Computed values

formula, symmetry, case, functional, result, experiment
HfZrSi₂Se₈, "I-4m2, no. 119", -, MACE-MPA-0 (machine-learned potential), shear modulus (Hill average) 20.80 GPa; Young's modulus (Hill average) 54.74 GPa; elastic constant C11 66.54 GPa; elastic constant C12 22.64 GPa; elastic constant C13 43.01 GPa; elastic constant C33 141.9 GPa, -
Zr₃TaAl₂C₂, "P3m1, no. 156", -0.75% uniaxial deformation along [0001], CHGNet 0.3.0 (machine-learned potential), volume 16 Å³ per atom, -
InGa₃Al₂N₆, "Cm, no. 8", "(001) biaxial strain, ε = +2%", HSE06@PBE, theoretical band gap 2.8 eV, -
h-BN, -, -, GFN1-xTB (tight binding), bulk modulus 127 GPa, bulk modulus = 36.5 GPa (hexagonal)
LaCuOSe, "P4/nmm, no. 129", -1% uniaxial deformation along [100], DFT (LDA), theoretical smallest direct gap 1.588 eV, "unstrained LaCuOSe (tetragonal, P4/nmm): band gap = 2.82 eV (direct)"
SrFeCO₂, "P4/mmm, no. 123", +0.75% uniaxial deformation along [001], DFT-PBE, magnetic moment 0.3 μB per atom, -
W₃MoS₂Se₆, "P3m1, no. 156", -, PBE+D3(BJ), volume 19 Å³ per atom, -
CaSc₂Si₂O₈, "P-3c1, no. 165", -, DFT-PBE, electron effective mass 0.56 electron masses, -
IrPd3, P-6m2, at 2 GPa, DFT (LDA), theoretical band gap 0.0 eV, -
K₂Sr₈Si₃S₅, "Fmm2, no. 42", -, DFT-PBE, volume 30 Å³ per atom, -
Sc₂AlGaN₄, "Pmmm, no. 47", -, DFT-PBEsol, electron effective mass 0.27 electron masses, -
ZnTe, F-43m, +3.6% biaxial strain in the (001) plane, GW (G₀W₀@LDA), theoretical band gap 1.4 eV, unstrained ZnTe (F-43m): band gap = 2.39 eV (2 K)